At the PET-OMat-S (machine-learned potential) level, In8 P3 Sb5 (Cm) (Cm order with 54% unlike pairs) (remark: without LO-TO splitting) shows a highest zone-center phonon of 290 cm⁻¹.

At the LDA level, Cu2 Ni5 V1 (I4/mmm) shows a density of states within about 0.2 eV of the Fermi level of 0.717 states/eV per atom.

At the r2SCAN level, Ge1 Ir1 Ti1 (P6̄m2) shows a volume of 15 Å³ per atom.

According to MS-B86bl, As4 Ca3 P2 Sr3 (P6̄2m) has a volume of 29 Å³ per atom.

At the r2SCAN level, TaP (tantalum phosphide) (P6̄m2) shows a volume of 16 Å³ per atom.

At the HSE06 level, Cs2 F6 Rb1 Sb1 (I4/m) (remark: doubtful: it includes the strain energy of another functional's geometry) shows a formation energy of -2.7 eV per atom.

According to PET-OMAD-S+D3(BJ) (machine-learned potential), Cd1 S1 Se1 Zn1 (P6₃mc) (-2% biaxial strain in the (10-10) plane) has an energy relative to the unstrained cell of 5.369 meV/atom and a mean in-plane stress, positive in tension of -1.864 GPa.

At the r2SCAN level, Be3 Pb4 S3 Se4 (R3m) (remark: doubtful: it includes the strain energy of another functional's geometry) shows a formation energy of -0.6 eV per atom.

According to PET-OMat-S (machine-learned potential), Ag1 Pt6 Zr1 (P4/mmm) (+1.2% biaxial strain in the (001) plane) has a volume of 16 Å³ per atom.

At the r2SCAN level, Au4MnGa (Cmmm) shows a volume of 17 Å³ per atom.

According to MACE-MPA-0 (machine-learned potential), Ca2 Nb1 O4 (I4/mmm) has a lowest optical phonon at the zone centre (negative if imaginary) of -102.3 cm⁻¹.

At the PBEsol level, Co6 N1 (P3̄1m) (spins alternating (0001) planes) shows a density of states within about 0.2 eV of the Fermi level of 2.138 states/eV per atom, a largest spin moment on one atom of 0.684 μB and an energy relative to the ferromagnetic start of 118.4 meV per Co atom.

According to r2SCAN, PuSe₂ (plutonium diselenide) (P4/nmm) (+1.5% biaxial strain in the (001) plane) has a density of states within about 0.2 eV of the Fermi level of 0.620 states/eV per atom, a spin polarisation near the Fermi level of 73.96 %, a largest spin moment on one atom of 5.003 μB, an energy relative to the unstrained cell of 4.732 meV/atom and a mean in-plane stress, positive in tension of 2.260 GPa.

At the r2SCAN level, Cu2ZnSnSe2Te2 (C2) (+2.25% uniaxial strain along [001]) shows a longest distance from Se to its first shell of neighbours of 2.617 Å and a mean transverse strain of -0.821 %.

According to r2SCAN, β-strontium disilicide (I4₁/amd) has a formation energy of -0.4 eV per atom. When it is measured, the formation enthalpy is -120.9 kJ/mol, or -0.4177 eV/atom (298 K, Knudsen effusion mass spectrometry and weight loss).

At the r2SCAN level, C4 Cr2 Ta1 Zr1 (R3̄m) shows a calculated band gap of 0.0 eV.